Computed values

As measured, Ta2O5 (Pmmm) has a volume of 12.73 Å³/atom (diffraction).
Q: What does r2SCAN give for tantalum oxide (Ta2O5) [Cmmm]?
A: The volume per atom is 13.9 A^3/atom.

Q: What does PBEsol give for a neutral missing O atom (VO) (site 2 of 6) in hafnium zirconium molybdenum oxide (Hf2ZrMoO8) [Amm2] (24 atoms per supercell)?
A: The cell spin magnetic moment is 4 μ_B and the maximum site-projected spin moment is 1.676 μ_B.

Experiment gives Mg0.5Zn0.5O (alloy) a band gap of 4.5 eV (film).
Q: What does HSE06@PBE give for Sn substituting for Zn (site 3 of 4) in MgZnO2 [P3m1] (1 in 12)?
A: The theoretical largest gap near EF is 2.007 eV and the theoretical gap between the highest occupied and lowest unoccupied levels is 2.007 eV.

Experimentally, CsPbI3 (orthorhombic perovskite, Pnma) has an ionisation energy of 6.25 eV (film, UPS with fitted band onset).
Task: estimate the PBE result for the (010) surface of gamma-CsPbI3 [Pnma] (4.9 Å film).
Answer: ionisation energy 6.05 eV

Q: What does PBE give for zinc tin oxide (ZnSnO3) [C2/m]?
A: The softest optical mode frequency at q = 0 (negative if unstable) is 81.43 cm^-1.

Task: estimate the PBEsol result for a neutral N vacancy in WMoN2 [P63/mmc] (32-atom cell).
Answer: average outward breathing displacement of the defect's nearest neighbours -0.014 angstrom and maximum host-atom displacement 0.076 angstrom

Q: What does optB88-vdW give for the (11-20) surface of GaBSb2 [P3m1] (film 7.9 angstroms in thickness) (remark: doubtful: it includes the strain energy of another functional's geometry)?
A: The E_surf is 0.37 J m⁻².

Q: What does r2SCAN give for a (0001) film of Fe (about 10 Å thick, with Ni for the outermost Fe)?
A: The average DOS within approximately ±0.2 eV of the Fermi level is 0.645 states/eV per atom, the spin polarisation of the electronic states near the Fermi level is -58.55 % and the maximum site-projected spin moment is 2.728 μ_B.

Q: What does PBE give for Mo substituting for Fe in FeB4 [Pnnm] (1 in 8)?
A: The average DOS within approximately ±0.4 eV of the Fermi level is 0.340 states/eV per atom.

Task: estimate the r2SCAN result for the (101) surface of ZnGa2S4 [I-42m] (14.0 Å film).
Answer: CBM depth below vacuum 4.16 eV

Task: estimate the PBE+D3(BJ) result for a 2D form of MoSeTe [R3m] (1-layer) (remark: doubtful).
Answer: CBM depth below vacuum 4.10 eV

Task: estimate the LDA result for the (100) surface of intermetallic Na3In [I4/mmm] (film 9.7 angstroms in thickness) (remark: doubtful: it includes the strain energy of another functional's geometry).
Answer: E_surf 0.35 J m⁻²

As measured, Pd (fcc, Fm-3m) has a mean surface energy of 2.1 J/m².
Task: estimate the PET-MAD-S 1.6 (machine-learned potential) result for the (110) surface of fcc Pd (film 13.9 angstroms in thickness).
Answer: E_surf 1.84 J m⁻²

Experimentally, In0.75Ga0.25P (P63mc) has a band gap of 1.6 eV (nanostructure, 10 K, photoluminescence assigned to band-to-band emission).
Q: What does r2SCAN give for the (010) surface of indium gallium phosphide (In3GaP4) [Cm] (film 4.1 angstroms in thickness)?
A: The theoretical minimum vertical band gap is 2.302 eV.

Q: What does PBE give for RbCs3Cl2Br2 [I4/mmm] (remark: doubtful)?
A: The hole effective mass (harmonic mean over directions) is 1.732 m0.

Task: estimate the RPBE result for Pb substituting for In (PbIn) in indium aluminum oxide (InAlO3) [R32] (sublattice concentration 1/8).
Answer: cell spin magnetic moment 0.926 μ_B and maximum site-projected spin moment 0.195 μ_B

Q: What does PBEsol give for the (110) surface of ZnBa3P2S [P4/mmm] (film 9.9 angstroms in thickness)?
A: The CBM depth below vacuum is 2.17 eV.

Task: estimate the PBEsol result for Sn substituting for Bi (SnBi) (site 2 of 4) in a sheet of Bi4SSe5 (sublattice concentration 1/8) (remark: doubtful).
Answer: work function φ 5.23 eV

Task: estimate the PBEsol result for a 2D form of PtTiSeS2Te (remark: doubtful).
Answer: work function φ 4.59 eV

Q: What does PET-OMat-S (machine-learned potential) give for a neutral As vacancy in InAs [Imm2] (under +2.25% of biaxial strain in the (110) plane, 32-atom cell, As-rich)?
A: The E_f is 2.09 eV.

Task: estimate the LDA result for TiHfSe2Te2 [P2/m] (remark: doubtful: it includes the strain energy of another functional's geometry).
Answer: E_f -0.99 eV atom⁻¹

Task: estimate the PBEsol result for a (110) film of Li2AgPb (about 9 Å thick, with Na for the outermost Pb).
Answer: work function φ 2.77 eV

Q: What does r2SCAN give for a 2D form of ZrHfS2Se2 [Cm] (layer count 2) (remark: doubtful)?
A: The CBM depth below vacuum is 5.13 eV.

Task: estimate the PBE result for a neutral missing Ta atom (VTa) (site 1 of 2) in hafnium tantalum carbide (Hf2Ta3C5) [C2/m] (30 atoms per supercell).
Answer: average DOS within approximately ±0.4 eV of the Fermi level 0.269 states/eV per atom

Task: estimate the HSE06 result for the (11-20) surface of Al2CTe [R3m] (film 3.6 angstroms in thickness).
Answer: theoretical band-gap energy 2.24 eV

Task: estimate the PBEsol result for In substituting for Si (InSi) in beta-Si3N4 (sublattice concentration 1/12) (remark: doubtful: the moment doesn't fit the electron count, so bands are partly filled on this k-mesh).
Answer: cell spin magnetic moment 0.666 μ_B and maximum site-projected spin moment 0.128 μ_B

When CuO (C2/c) is measured, the work function is 5.34 eV (photoemission).
Task: estimate the r2SCAN result for the (101) surface of copper oxide (CuO) [P42/mmc] (film 10.1 angstroms in thickness).
Answer: work function φ 5.49 eV

Q: What does PW91 give for the (001) surface of intermetallic Fe2Co [Fmmm] (film 12.1 angstroms in thickness)?
A: The theoretical band-gap energy is 0.00 eV.

Q: What does PW91 give for the (111) surface of Ni [Fm-3m] (film 10.0 angstroms in thickness)?
A: The average DOS within approximately ±0.2 eV of the Fermi level is 1.833 states/eV per atom, the spin polarisation of the electronic states near the Fermi level is -81.01 % and the maximum site-projected spin moment is 0.656 μ_B.

Task: estimate the LDA result for the (11-20) surface of ZrSiC2 [R3m] (film 6.6 angstroms in thickness) (remark: doubtful: it includes the strain energy of another functional's geometry).
Answer: E_surf 1.69 J m⁻²

Q: What does PBE give for platinum germanide (Pt2Ge) [P31m]?
A: The lattice parameter along the a axis is 6.805 angstrom and the lattice parameter c is 3.557 angstrom.

Task: estimate the r2SCAN+rVV10 result for a neutral missing N atom (VN) (next to 2 Al and 2 B) in AlGaB2N4 [Amm2] (32 atoms per supercell).
Answer: cell spin magnetic moment 1 μ_B and maximum site-projected spin moment 0.170 μ_B